fct iron platinum was studied in B3LYP, where its m_spin(Fe) equals 3.41 μ_B and its m_spin(Pt) equals 0.36 μ_B. Experiment gives FePt (P4/mmm) an ordered moment of 2.8 μB (for Fe, by neutron diffraction, on a bulk sample).
Within BEEF-vdW, NdAlGe (space group I41md) is found to have a unit-cell parameter a of 4.274 Å and a lattice parameter c of 14.790 Å. Experiment gives it a = 4.231, c = 14.636 Å (tetragonal LaPtSi type, 173 K, single crystal x-ray diffraction).
Within HSEsol, pseudo-hollandite TlCr5Se8 is found to have a net magnetic moment μ of 1.07 μB/atom.
Ag8GeS6 (space group No. 33) was studied in r2SCAN-L, where its calculated band-gap energy equals 0.78 eV. In experiments on it, the band gap is 1.4 eV (single crystal).